PET-OMat-S (machine-learned potential) predicts that orthorhombic Ag2Cd [Immm, no. 71] ((001) plane strained biaxially by +1.2%) has an average volume per atom of 19 Å³ per atom. PBEsol gives LiCa2ReO6 [Fm-3m] an average volume per atom of 11 Å³ per atom. Experimentally, unstrained LiTaO3 (R3c) has a volume of 10.57 Å³/atom (293 K, diffraction). PBE predicts that ferroelectric LiTaO3 [R3c, no. 161] ((0001) plane strained biaxially by +2.4%) has an average volume per atom of 11 Å³ per atom. PET-OMAD-S (machine-learned potential) predicts that tetragonal PbTiO2Te [I4mm, no. 107] (5 GPa) has an average volume per atom of 16 Å³ per atom. LDA+SOC predicts that rhombohedral MgSnP2 [R3m, no. 160] has an average volume per atom of 24 Å³ per atom. LDA gives trigonal ordered HgS0.5Se0.5 [P3m1, no. 156] (uniaxially strained by +1% along [0001]) an average volume per atom of 27 Å³ per atom. PBEsol gives tetragonal Ti2RuCu [P4mm, no. 99] an average volume per atom of 14 Å³ per atom. r2SCAN+rVV10 gives rhombohedral Ga2InB3Sb6 [R3, no. 146] (3 GPa) an average volume per atom of 22 Å³ per atom.